Computed values

Sc₅Hf₃N₈ in R3̄m, substitutional boron impurity at the nitrogen site (next to 3 Hf and 3 Sc), 1 in 16 / GGA-PBEsol / energy of substitution 3.71 eV
V₂IrCo₂ in P4/mbm / GGA-PBEsol / near-Fermi-level density of states (DOS, window half-width ≈ 0.4 eV) 1.001 states/eV per atom
Rb₂TeCl₆ in I4/m, substitutional antimony impurity at the tellurium site, 1 in 4 / HSE / computed largest gap near E_F 1.582 eV / computed HOMO-LUMO energy gap ΔE_HL 0.944 eV / total spin moment per cell 1 μB / maximum atom-resolved spin moment 0.261 μB; vs experiment: undoped Rb2TeCl6 (Fm-3m): optical gap = 2.38 eV (300 K, diffuse reflectance)
Pb₃SnTe₄ in R3̄m, substitutional iodine impurity at the tellurium site (next to 3 Pb and 3 Sn), 1 in 16 / v2-sregTM / computed largest gap near E_F 0.583 eV / computed HOMO-LUMO energy gap ΔE_HL 0.000 eV
CaYAgCu in F4̄3m, neutral calcium on the yttrium site, 32-atom cell / HSE12 / near-Fermi-level density of states (DOS, window half-width ≈ 0.4 eV) 0.564 states/eV per atom
Rb₂AcOsO₆ in Fm3̄m / SCAN+rVV10 / near-Fermi-level density of states (DOS, window half-width ≈ 0.4 eV) 0.496 states/eV per atom
MgMnZn₆ (010) surface in Amm2, 4.1 Å film / AM05 (remark: doubtful: it includes the strain energy of another functional's geometry) / specific surface energy 1.84 J m-2
CsLi₂YBr₆ in P1, neutral bromine monovacancy (site 6 of 6), 30-atom cell / HSE / computed largest gap near E_F 4.031 eV / computed HOMO-LUMO energy gap ΔE_HL 1.222 eV / total spin moment per cell 1 μB / maximum atom-resolved spin moment 0.158 μB
YAg4Al8 in C2/m / MS2 / near-Fermi-level density of states (DOS, window half-width ≈ 0.4 eV) 0.293 states/eV per atom
HfN (101̄0) surface in P6₃/mmc, 5.4 Å film / r²SCAN / mean distance to the closest neighbouring atom 2.174 Å / height difference between the highest and lowest nuclei in the film 3.997 Å / shortest nearest-neighbor distance 2.153 Å
KBa3Nb4O12 in P4/mmm / r²SCAN / lattice constant a 5.763 Å / c-axis length 8.152 Å
Ti₃Fe in Cmcm, neutral iron self-interstitial, 24-atom cell, Fe-rich / r²SCAN / defect formation enthalpy ΔH_f 1.55 eV
Fe6Co5Pt in P-3m1, Al substituting for Fe (next to 8 Co and 6 Fe), 1 in 18 / PET-OMat-S (machine-learned potential) / energy of substitution -1.10 eV
MgCdZnO₃ in P6₃mc, neutral oxygen monovacancy (next to 1 Mg and 3 Zn), 48-atom cell / r²SCAN / computed HOMO-LUMO energy gap ΔE_HL 0.160 eV
Cs₃PS₃ in R3m, neutral sulfur monovacancy, 28-atom cell / HSE / computed largest gap near E_F 1.821 eV / computed HOMO-LUMO energy gap ΔE_HL 1.821 eV
ScHf₄N₅ in R3̄m, neutral nitrogen monovacancy (site 2 of 3), 30-atom cell / r²SCAN / mean outward relaxation of the nearest neighbours around the defect 0.039 Å / maximum host-atom displacement Δr_max 0.058 Å
CoTeMoO₆ in P2₁2₁2, sheet, 2 layers / rVV10 (remark: not the ground state) / CBM effective mass 4.96 m₀
Co2NiAgAl4 in Cmmm / HSE03 / near-Fermi-level density of states (DOS, window half-width ≈ 0.4 eV) 0.329 states/eV per atom
ordered Sc₀.₆₂₅In₀.₂₅Al₀.₁₂₅N in P2/m, neutral hydrogen interstitial, 32-atom cell / r²SCAN / maximum host-atom displacement Δr_max 0.248 Å
V₃Mo₅N₈ in P2/m / rMS-RPBEl / near-Fermi-level density of states (DOS, window half-width ≈ 0.4 eV) 0.364 states/eV per atom
TaWCr₂ in Fm3̄m / AM05 / near-Fermi-level density of states (DOS, window half-width ≈ 0.4 eV) 0.597 states/eV per atom
MgZn₅Se₄Te₂ (101̄0) surface in P31m, 12.4 Å film / GGA-PBEsol / valence band maximum below the vacuum level 5.62 eV
NiAg2Cu5 in Cm / OFR2 / near-Fermi-level density of states (DOS, window half-width ≈ 0.4 eV) 0.489 states/eV per atom
Ba₃V₂O₈ in R3̄m, substitutional rubidium impurity at the barium site (6-fold site), 1 in 6 / vdW-DF-C09 (remark: doubtful: it includes the strain energy of another functional's geometry) / energy of substitution 5.23 eV
Al₂O₃ in P2₁/c / HSE / computed band gap E_g 6.23 eV; vs experiment: Al2O3 (phase not stated): band gap = 8.8 eV (direct)
Hf₃WPd₄Si₄ in Pm / optB86b-vdW (remark: doubtful: it includes the strain energy of another functional's geometry) / E_f -0.75 eV atom⁻¹
Cr2AlB2 in Cmmm, (100) surface, 4.4 Å film / MACE-MPA-0 (machine-learned potential) / specific surface energy 3.04 J m-2
U₂Ru₂Sn (100) surface in P4/mbm, 3.7 Å film / GGA-PBEsol / specific surface energy 1.92 J m-2
YSi₂ in P6/mmm, substitutional rhenium impurity at the yttrium site, 25% Re / r2SCAN+rVV10 / near-Fermi-level density of states (DOS, window half-width ≈ 0.4 eV) 0.385 states/eV per atom
SrMnRhGe₂ (100) surface in I4̄m2, 4.1 Å film / r²SCAN / computed band gap E_g 0.00 eV
BaMoSbO₆ (112̄0) surface in P312, 5.4 Å film / HSE (remark: doubtful: the cell's symmetry or starting geometry may have kept it from a lower structure) / computed band gap E_g 0.66 eV
MgAg₆Al in P6̄m2, neutral silver monovacancy (site 1 of 2), 24-atom cell / r2SCAN+rVV10 (remark: doubtful) / near-Fermi-level density of states (DOS, window half-width ≈ 0.4 eV) 0.308 states/eV per atom